First-principles data

1. VNi intermetallic [P2$_1$/m], +1.6% uniaxial strain along [010], other dimensions held: LDA electronic density of states near the Fermi level (within about 0.2 eV) 1.264 states/eV per atom, ⟨v$_F$⟩ 2.458 10⁵ m/s, strain energy E$_s$ 3.783 meV per atom, uniaxial stress σ (positive in tension) 6.411 GPa
2. BaPtIn$_5$ intermetallic [P4/mmm]: GGA-PBEsol bulk modulus 57 GPa
3. Hf$_4$S$_6$Se$_4$Ti [P3m1], +1% uniaxial strain along [1-100], other dimensions held: LDA computed band gap E$_g$ 0.19 eV
4. CaScAg$_2$Pb$_2$ intermetallic [P-3m1], on the lattice of CaScCu2Pb2: r2SCAN+rVV10 electronic density of states near the Fermi level (within about 0.2 eV) 0.360 states/eV per atom
5. tungsten thiotetrachloride [P-1]: HSE06+D3(BJ) atomic volume 25.1 Å³/atom; vs lab value: volume 26.27 Å³/atom (diffraction)
6. CGe$_2$Pt$_3$Ti$_3$ [I-4m2]: r2SCAN+rVV10 E$_f$ -0.47 eV/atom
7. rubidium sodium thallium silicide (RbNaTl$_2$Si$_2$) [P4mm]: HSE12s computed band gap E$_g$ 0.00 eV
8. CHf$_4$O$_3$ [P4/mmm]: HISS electronic density of states near the Fermi level (within about 0.2 eV) 0.338 states/eV per atom